Computed values

| Formula | Space group | Case | Theory | Remark | Result | expt. |
|---|---|---|---|---|---|---|
| C3 Si2 Ti1 | P6₃mc, hexagonal | +3% uniaxial strain along [0001] | HSE06 | - | calculated bandgap energy 1.6 eV | - |
| Ba2MgCu | R3m | - | TPSS | - | calculated bandgap energy 0.0 eV | - |
| Ba2 Ga1 O6 Ru1 | Fm3̄m, cubic | - | HSE06 | not the ground state | mean atomic volume 13 Å³ per atom | - |
| As1 S3 Zn1 | C2/m, monoclinic | - | r²SCAN+rVV10+SOC | doubtful | electron band mass 0.54 mₑ | - |
| BaAu3B2 | P6/mmm | - | PBEsol | - | DOS within ~0.2 eV of EF 0.374 states/eV per atom; isotropic shear modulus μ (Hill approximation) 53.53 GPa; aggregate Young's modulus Y (VRH) 142.2 GPa; C11 202.0 GPa; C12 104.2 GPa; C13 103.2 GPa | - |
| Cu3 Mg2 Sb1 | P3̄m1, trigonal | - | PET-MAD-S 1.6 (machine-learned potential) | without LO-TO splitting | highest-frequency Γ mode without LO–TO splitting 272 cm^-1 | - |
| Au1 Ti3 | P4/mmm, tetragonal | - | HSE12s | - | mean atomic volume 17 Å³ per atom | Au1 Ti3 (Pm-3m): volume = 17.83 Å³/atom (diffraction) |
| HfWSe2Te2 | P-6m2 | - | optB88-vdW | - | DOS within ~0.2 eV of EF 0.394 states/eV per atom | - |
| Cd2 Rb2 S1 Se2 | C2/m, monoclinic | - | r²SCAN+SOC | - | calculated minimum direct energy gap 1.729 eV | - |
| Ga1 N1 Rh1 Sr2 | P4/mmm, tetragonal | - | SevenNet-l3i5 (machine-learned potential) | without LO-TO splitting | highest-frequency Γ mode without LO–TO splitting 751 cm^-1 | - |
| Cu2 In2 S3 Se2 Zn1 | Cm, monoclinic | - | PBEsol | - | bulk modulus B 70 GPa | - |
| ordered Sr₀.₅Ca₀.₅O | P4/mmm, tetragonal | - | SCAN | - | calculated minimum direct energy gap 3.803 eV | - |
| ordered Cs₀.₅K₀.₅AgO₂ | C2, monoclinic | -3% biaxial strain in the (001) plane | SCAN+rVV10 | - | total energy per atom referenced to zero strain 7.377 meV per atom; mean in-plane stress σ∥ (positive = tensile) -1.763 GPa | - |
| MgGa2SnO6 | R3 | - | r2SCAN | - | mean atomic volume 10 Å³ per atom | - |
| Al1 Mo1 Pt2 | P4/mmm, tetragonal | - | PBEsol | - | lowest optical phonon frequency at Γ (imaginary shown as negative) 82.49 cm^-1 | - |
| ordered Ba₀.₅Sr₀.₅Te | R3̄m, rhombohedral | +3% uniaxial strain along [11-20] | r²SCAN+D3(BJ)-ATM | - | mean atomic volume 41 Å³ per atom | - |
| Cu2Ga2Se3S | C2 | at 4 GPa | MS1 | - | calculated bandgap energy 0.8 eV | CuGaS0.5Se1.5 (alloy, I-42d) at ambient pressure: band gap = 1.87 eV (experimental value quoted from Samanta) |
| RhCu4 | I4/mmm | - | PET-MAD-S 1.6 (machine-learned potential) | - | isotropic shear modulus μ (Hill approximation) 54.62 GPa; aggregate Young's modulus Y (VRH) 146.2 GPa; C11 236.6 GPa; C12 86.10 GPa; C13 139.8 GPa; C33 161.9 GPa | - |
| Ca1 F6 Pb1 | R3̄, rhombohedral | - | r2SCAN | - | static dielectric constant κ 6 | - |
| ZrVMo | P3m1 | - | PBEsol | without LO-TO splitting | highest-frequency Γ mode without LO–TO splitting 220 cm^-1 | - |
| Ca1 Cu2 P2 | P3̄m1, trigonal | - | PBEsol | without LO-TO splitting | highest-frequency Γ mode without LO–TO splitting 322 cm^-1 | - |
| Li2O | Fm-3m | - | LDA | - | calculated bandgap energy 4.9 eV | band gap = 8.0 eV (single crystal) |
| Sc2CS | R3m | +2% biaxial strain in the (0001) plane | PBEsol | - | lowest optical phonon frequency at Γ (imaginary shown as negative) 204.8 cm^-1 | - |
| ordered Ba₀.₅Sr₀.₂₅Ca₀.₂₅S | P2/m, monoclinic | +1.5% uniaxial strain along [100] | HSE06 | - | longest S bond length in the first coordination shell 3.194 Å; mean ε_trans -0.391 % | - |
| Al1 V1 | Cmmm, orthorhombic | - | LDA | - | E_f -0.2 eV atom⁻¹ | - |
| ordered Ta₀.₅Nb₀.₅F₄ | Cmmm, orthorhombic | - | HSE06+D3(BJ) | - | E_f -3.0 eV atom⁻¹ | - |
| CaScCuTe3 | Cmcm | - | r2SCAN | - | directionally averaged hole effective mass (harmonic mean) 0.333 mₑ | - |
| Ag2 As1 Au1 Se4 | I4̄, tetragonal | - | r2SCAN | - | ρ 6.424 g/cm^3; mean distance to the closest neighbouring atom 2.481 Å; unit-cell parameter a 5.991 Å; lattice parameter c 11.57 Å; average of the 4 shortest interatomic distances from the Au site 2.577 Å | - |
| ordered Ti₀.₈Zr₀.₂ | I4/m, tetragonal | - | rev-vdW-DF2 | - | DOS within ~0.2 eV of EF 1.501 states/eV per atom | - |
| C3 Ge5 | Cm, monoclinic | -1% biaxial strain in the (001) plane | HSE06 | - | DOS within ~0.2 eV of EF 0.097 states/eV per atom; total energy per atom referenced to zero strain 2.493 meV per atom; mean in-plane stress σ∥ (positive = tensile) -2.928 GPa | - |
| La1 Lu1 O3 | P6̄m2, hexagonal | - | PBEsol | - | electron band mass 0.50 mₑ | - |
| As1 Ga1 In5 P1 Sb4 | Cm, monoclinic | - | PET-MAD-S 1.6 (machine-learned potential) | - | isotropic shear modulus μ (Hill approximation) 23.57 GPa; aggregate Young's modulus Y (VRH) 60.85 GPa; ω_max(Γ) of the simulation cell 290.7 cm^-1; E_mix (ref. In₅GaAs₂Sb₄ and In₅GaP₂Sb₄, both Cm) -0.504 meV per atom; νH 0.291; Vickers hardness predicted by an empirical model 3.559 GPa | - |